Computed values

1. Ga1 In1 Se2, V_Se (q = 0) (next to 3 Ga) in a sheet, 36-atom simulation cell, biaxially strained in-plane by +2%: HSE06@PBE calculated maximum gap around the Fermi energy 0.864 eV, calculated HOMO-LUMO gap 0.864 eV
2. BiSb3Se6 (Cm): r²SCAN+D3(BJ) E_form -0.32 eV/atom
3. trigonal Ge1 Si2 (P3m1), B_Si (next to 4 Si), 1/36 substitution: GGA-PBEsol a-axis lattice constant 3.871 Å, unit-cell edge length c 9.467 Å, mean dopant–neighbour distance over the 4 closest atoms 2.078 Å, per-atom volume change ΔV/V_0 -1.736 %
4. monoclinic O4 Ta1 Y1 (P2₁): SevenNet-0 (machine-learned potential) E_form -3.21 eV/atom [lab value: O4 Ta1 Y1 (M' monoclinic, P2/c): formation enthalpy -3.571 eV/atom (powder, 298 K, oxide melt solution calorimetry with literature oxide enthalpies)]
5. orthorhombic Ga1 Pd2 Sb1 (Pmn2₁), (1 0 0) facet, 7.4 Å slab: GGA-PBE work function 4.54 eV
6. monoclinic C1 N2 Ti3 (C2/c), (0 1 0) facet, 13.5 Å slab: GGA-PBEsol surface energy 3.53 J/m²
7. orthorhombic O4 Si1 Sn1 (Pmn2₁), (1 0 0) facet, 5.9 Å slab: GGA-PBE (remark: doubtful: it includes the strain energy of another functional's geometry) surface energy 0.78 J/m²
8. cubic Ir1 Si2 (Fm3̄m), (1 1 1) facet, 6.6 Å slab: r²SCAN density of states N(E) averaged over approximately E_F ± 0.2 eV 0.476 states/eV per atom
9. monoclinic Ge3 N8 Si2 Sn1 (C2), Snᵢ (q = 0), pure-element reservoirs, 28-atom supercell: r²SCAN (remark: doubtful: it includes the strain energy of another functional's geometry) ΔE_f 7.91 eV
10. TaNbC2 (P-6m2), (11-20) surface, 9.2 Å film: SCAN (remark: doubtful: it includes the strain energy of another functional's geometry) surface energy 2.36 J/m²
11. HfZrO4 (P21), (001) surface, 10.6 Å film: GGA-PBE surface energy 2.01 J/m²
12. NaCl-type RbBr, (1 1 0) facet, 4.8 Å slab: r²SCAN calculated lowest direct band-gap energy E_dir 4.855 eV [lab value: bulk RbBr (rocksalt, Fm-3m): band gap 7.4 eV]
13. orthorhombic WTe₂, two-dimensional structure, 1 layer thick: rVV10 work function 4.49 eV [lab value: WTe2 (Pmn21): work function 4.9 eV ((001) face, laser ARPES)]
14. chalcopyrite CuInSe₂ (I4̄2d), (1 1 0) facet, 4.1 Å slab: GGA-PBEsol avg. NN distance r_NN 2.418 Å, extent of the slab's atomic coordinates along the surface normal 2.686 Å, shortest interatomic distance 2.314 Å
15. orthorhombic Al2 As1 Ga1 In1 N3 (Amm2): GGA-PBEsol energy relative to the composition-weighted average of In₃GaN₃As and Al₃GaN₃As in their Amm2 forms -63.76 meV atom⁻¹
16. monoclinic Mo1 S5 Se1 W2 (Cm), two-dimensional structure, 1 layer thick: PET-OMat-S+D3(BJ) (machine-learned potential) E_form -0.81 eV/atom
17. Cs2AgCrCl6 (P-3m1): HSE calculated maximum gap around the Fermi energy 3.193 eV, calculated HOMO-LUMO gap 3.193 eV, largest local spin magnetic moment μ_spin 2.978 μB
18. rhombohedral F2 Pb1 (R3̄m), O_F, -3% biaxial strain in the (111) plane, 1/16 doping: LDA net μ_spin per cell 1 μB, largest local spin magnetic moment μ_spin 0.438 μB
19. monoclinic Hf2 N8 Sn3 Zr1 (C2/m): LDA (remark: doubtful: it includes the strain energy of another functional's geometry) energy relative to the composition-weighted average of Hf₃Sn₃N₈ and Zr₃Sn₃N₈ in their R3̄m forms 0.274 meV atom⁻¹
20. Ti3Se4 (P63/m), (0001) surface, 8.9 Å film: GGA-PBE density of states N(E) averaged over approximately E_F ± 0.2 eV 0.847 states/eV per atom
21. rhombohedral Hf1 N1 P1 Pb1 (R3m), two-dimensional structure, 1 layer thick: PBE+D3(BJ) avg. NN distance r_NN 2.398 Å, thickness t measured between outermost atomic centres 4.295 Å, a-axis lattice constant 3.504 Å
22. tetragonal Cs₂AgF₄, (0 0 1) facet, 14.8 Å slab: r²SCAN density of states N(E) averaged over approximately E_F ± 0.2 eV 0.461 states/eV per atom
23. orthorhombic Al7 Ga1 (Cmmm), Sn_Ga, 1/4 substitution: revPBE+D3(BJ) density of states N(E) averaged over approximately E_F ± 0.4 eV 0.383 states/eV per atom
24. trigonal Al5 As6 In1 (P3̄m1): r²SCAN E_form -0.27 eV/atom